Calculated properties

MgCdZn₂S₄ (Cm, no. 8) | DFT-r2SCAN | calculated smallest direct gap 2.532 eV
(112̄0) Ga₃PAsSb surface (P3m1, no. 156), film 6.2 angstroms in thickness | MS2 | calculated smallest direct gap 0.537 eV
silicon dioxide (Cc, no. 9) | HSE06@PBE | calculated smallest direct gap 7.360 eV [experimental value: SiO2 (P42/mnm): optical gap 8.75 eV (single crystal, 290 K, optical absorption threshold)]
tetragonal InTe (I4/mcm), (100) surface, 4.3 Å film | HSEsol | calculated smallest direct gap 1.209 eV [experimental value: bulk InTe (tetragonal TlSe-type, I4/mcm): band gap 0.4 eV (77 K, scanning tunnelling spectroscopy)]
(1 0 0) Zn₃SSe₂ surface (Cmc2₁, no. 36), film 5.9 angstroms in thickness | DFT (LDA) | calculated smallest direct gap 2.360 eV
SnGeSe₂ (Pmc2₁, no. 26), ultrathin sheet, number of layers: 2 | DFT-PBE | calculated smallest direct gap 0.934 eV
Li2TaNbO6 (R-3) | HSE06@PBE | calculated smallest direct gap 4.844 eV
GeBi₂Te₄ (R3̄m, no. 166), ultrathin sheet, number of layers: 2 | DFT-HSE06 | calculated smallest direct gap 0.989 eV [experimental value: bulk GeBi2Te4 (R-3m): band gap 0.18 eV]
beta-Si3N4 (P63/m), (0001) surface, 7.2 Å film | HSE06@PBE | calculated smallest direct gap 3.321 eV [experimental value: bulk Si3N4 (γ, spinel, Fd-3m): band gap 5.05 eV]
(1 0 0) InAl₂As₃ surface (I4̄m2, no. 119), film 8.2 angstroms in thickness | HSE06@PBE | calculated smallest direct gap 2.083 eV
SnS2 (Fd-3m) | DFT-HSE06 | calculated smallest direct gap 2.139 eV [experimental value: SnS2 (CdI2 type (C6), P-3m1): smallest direct gap 2.88 eV (direct transition, optical absorption)]
CsBrF (I4/mmm, no. 139) | HSE06@PBE | calculated smallest direct gap 3.865 eV
SiGeO₄ (Cmmm, no. 65) | revPBE | calculated smallest direct gap 2.580 eV
In₄Se₃S (Cm, no. 8) | PBEsol+D3 | calculated smallest direct gap 0.244 eV
(1 0 0) MgTaNbO₆ surface (P4̄2₁m, no. 113), film 7.1 angstroms in thickness | HSE06@PBE | calculated smallest direct gap 4.886 eV
(1 1 0) SnGeTe₂ surface (P4/mmm, no. 123), film 12.2 angstroms in thickness | DFT-HSE06 | calculated smallest direct gap 0.846 eV
ReSTe (F-43m) | WC (remark: doubtful: the gap is so narrow that the bands may be crossed or inverted) | calculated smallest direct gap 0.686 eV
β-gallia (C2/m, no. 12) | PW91 | calculated smallest direct gap 2.218 eV [experimental value: smallest direct gap 4.76 eV (β, monoclinic)]
ScZnAlO4 (R3m), (11-20) surface, 6.4 Å film | DFT (LDA) | calculated smallest direct gap 3.270 eV
(112̄0) Cd₂SSe surface (P3m1, no. 156), film 4.3 angstroms in thickness | HSE06@PBE | calculated smallest direct gap 3.063 eV
(101̄0) wurtzite cadmium(II) sulfide surface, film 10.9 angstroms in thickness | HSE06@PBE | calculated smallest direct gap 2.290 eV [experimental value: bulk CdS (wurtzite, P63mc): band gap 2.42 eV (at Γ)]
(112̄0) CsRbSnF₆ surface (P3m1, no. 156), film 6.2 angstroms in thickness | revPBE | calculated smallest direct gap 5.266 eV
Ag₂ZnSiSe₄ (I4̄, no. 82) | HSE06@PBE | calculated smallest direct gap 1.719 eV
Sn₃S₂Se₄ (R3, no. 146), ultrathin sheet, 1-layer slab | HSE06@PBE | calculated smallest direct gap 1.983 eV
HfO2 (P42/nmc) | DFT-PBE | calculated smallest direct gap 4.734 eV [experimental value: HfO2 (phase not stated): smallest direct gap 5.9 eV]
Na2ClBr (R-3m), (11-20) surface, 11.9 Å film | HSE06@PBE | calculated smallest direct gap 5.257 eV
CaZn2Sb2 (P-3m1), (10-11) surface, 3.5 Å film | DFT-r2SCAN | calculated smallest direct gap 1.259 eV [experimental value: bulk CaZn2Sb2 (P-3m1): band gap 0.26 eV (polycrystal, thermal gap from the Seebeck maximum)]
(1 0 0) KCu₃S₂ surface (C2/m, no. 12), film 13.2 angstroms in thickness | DFT-r2SCAN | calculated smallest direct gap 0.630 eV [experimental value: bulk KCu3S2 (C2/m): band gap 1.46 eV (powder, UV-vis absorption)]
Sc₂Se₂Te (R3m, no. 160), ultrathin sheet, number of layers: 3 | DFT-HSE06 | calculated smallest direct gap 1.672 eV
(1 1 0) LaSO surface (Cmce, no. 64), film 8.0 angstroms in thickness | HSE06@PBE | calculated smallest direct gap 3.161 eV
W₂MoS₄Se₂ (Cm, no. 8) | HSE06@PBE | calculated smallest direct gap 1.911 eV
(1 1 0) zinc-blende gallium(III) phosphide surface, film 7.7 angstroms in thickness | HSE06@PBE | calculated smallest direct gap 2.518 eV [experimental value: bulk GaP (F-43m): smallest direct gap 2.9 eV]